Calculated properties

| compound | symmetry | system | functional | result | observed |
|---|---|---|---|---|---|
| rhombohedral Ti2W3Ta2 | R-3m, No. 166 | - | hybrid DFT (HSE06) | volume 16.5 Å³/atom | - |
| rhombohedral PbPt2Ti2Si | R3m, No. 160 | - | PBE0 | calculated smallest direct gap 2.147 eV | - |
| Mg2PN3 | Cmc21 | -0.5% uniaxial strain along [001] | DFT (r2SCAN) | lattice constant a 9.733 Å; lattice constant b 5.662 Å; lattice constant c 4.684 Å; density 3.129 g/cm³; mean distance to the nearest neighbour 1.780 Å; shortest distance from P to its first shell of neighbours 1.618 Å | Mg2PN3 (Cmc21): a = 9.705 Å (powder X-ray diffraction, on the paper's own axes) |
| rhombohedral SnInAu | R-3m, No. 166 | - | MACE-MPA-0 (machine-learned potential) | energy of formation -0.20 eV/atom | - |
| PbMg3Zn2Se6 | Cm | - | DFT (PBEsol) | bulk modulus 51 GPa | - |
| orthorhombic Au2Tl2Se3S | Amm2, No. 38 | - | DFT (r2SCAN) | density 8.198 g/cm³; mean distance to the nearest neighbour 2.683 Å; lattice constant a 3.623 Å; lattice constant b 10.90 Å; lattice constant c 10.99 Å; mean distance from the Tl site to its 14 nearest neighbours 3.598 Å | - |
| monoclinic GaScCdSe2Te2 | C2, No. 5 | - | DFT (LDA) | mean electron mass 0.64 m_e | - |
| ZrTiVS6 | P3m1 | - | rVV10 | calculated band gap 0.00 eV | - |